Calculations on TlRh₃B₂(0001) in R3̄m, #166 with r2SCAN+rVV10 yield an E_surf of 0.80 J m-2.

With VASP (PBE+U), we obtain for Cd-doped GaN a radiative electron capture coefficient of 0.541 10⁻¹³ cm³/s.

Calculations on rubidium germanium tribromide in P2₁/m, #11 with HSE06 yield a calculated VBM–CBM gap of 3.95 eV. When RbGeBr3 (perovskite) is measured, the band gap is 2.74 eV.

Calculations on the (0001) surface of Ba2Ce4Rh11 in P-3m1 with PBE yield a work function of 1.91 eV.

With the study of a defect (r2SCAN, against HSE06's band edges), we obtain for interstitial H in Li3AlP2 in Cmce a ΔE_f of the defect at midgap under optimal growth conditions for its formation of 1.53 eV and a formation energy of H_i⁺ at the VBM of 0.43 eV.

With r2SCAN+rVV10, we obtain for B2 PdLi a formation energy of -0.36 eV atom⁻¹.

With r2SCAN, we obtain for SnPtCaLi in F4̄3m, #216 a net spin moment of 0.00 Bohr magnetons per atom.

With PBE, we obtain for Ca₅Sb₃(0001) in P6₃/mcm, #193 (another termination) an E_surf of 0.55 J m-2.

With r2SCAN+rVV10, we obtain for ilmenite-type TlSbO₃ a crystal density of 7.21 g cm⁻³, an energy above the lowest-energy combination of other phases of -82 meV/atom and a cohesive energy E_c of 4.17 eV atom⁻¹.

Calculations on InMg₂AgTe₄ in I4̄2m, #121 with r2SCAN yield a calculated VBM–CBM gap of 1.64 eV.

Calculations on sodium hydride in P6₃/mmc, #194 with r2SCAN yield a cell volume per atom of 14.0 A^3/atom. Experimentally, NaH (Fm-3m) has a volume of 14.53 Å³/atom (diffraction).

With our DFT code (PBE), we obtain for Y3Si5 on Si, doped to 3 × 10²⁰ cm⁻³ an n-type Schottky barrier height of 0.0499 eV, a separation work of 2.64 J m-2, a depth of the Fermi level E_F inside the slab's energy bands of 0.00 eV and a common logarithm of the p-contact specific contact resistance of -8.49 Ω cm².